Simulation summary

We ran DFT-PBEsol on CsLuS2 [P63/mmc] (+3% biaxial strain in the (0001) plane, other dimensions held) and found that its energy relative to the unstrained cell is 15.19 meV/atom and its mean in-plane stress, positive in tension is 2.991 GPa. We ran AM05 on AuBNBr [#156] and found that its mean Fermi velocity is 2.016 10⁵ m/s. We ran PBE+D3(BJ) on an isolated sheet of InSe (indium monoselenide) (uniaxial ΔL/L0 = +1.6% along the in-plane direction orthogonal to a shortest lattice vector) and found that its computed smallest direct gap is 1.318 eV. We ran DFT-PBEsol on TiV2NbO8 [#71] ([100]–[001] shear strain: +0.75%) and found that its density of states within about 0.4 eV of the Fermi level is 0.468 states/eV per atom, its spin polarisation near the Fermi level is 85.84 %, its largest spin moment on one atom is 1.028 μB, its energy relative to the unstrained cell is 0.192 meV/atom and its shear stress is 0.792 GPa. When an isolated sheet of Bi2Te3 (bismuth telluride) (biaxial in-plane strain ε = -1%) is calculated with DFT-PBE, the ionization potential is 5.39 eV. We ran DFT-PBEsol on NiAuSn8 [#21] (under biaxial strain of +1% in the (001) plane) and found that its computed band gap is 0.00 eV. When Fe6NiPt [#123] is calculated with PET-OMat-S (machine-learned potential) (remark: doubtful: it relaxed to a cell whose proportions differ from the given one's by over 8%), the shear modulus (Hill average) is 49.10 GPa, the Young's modulus (Hill average) is 131.4 GPa, the elastic constant C11 is 187.9 GPa, the elastic constant C12 is 84.98 GPa, the elastic constant C13 is 129.1 GPa and the elastic constant C33 is 159.5 GPa. We ran r2SCAN+rVV10 on Pb (lead) [#225] and found that its volume is 30.6 Å³ per atom. Experiment gives it a volume of 30.32 Å³/atom (diffraction). We ran DFT-PBE on CoNiCu [#107] and found that its net magnetic moment is 0.73 μB per atom. We ran DFT-PBEsol on AgIn [#12] (under biaxial strain of -1.2% in the (001) plane) and found that its volume is 19.9 Å³ per atom. When alpha-quartz silica (under biaxial strain of +3.6% in the (0001) plane) is calculated with HSE06@PBE, the computed band gap is 7.45 eV. When unstrained SiO2 (quartz, P3121) is measured, the band gap is 9.0 eV (approximate). We ran DFT-PBE on HfZrTiO6 [#44] (remark: doubtful) and found that its hole mass (harmonic mean over directions) is 0.706 m_e.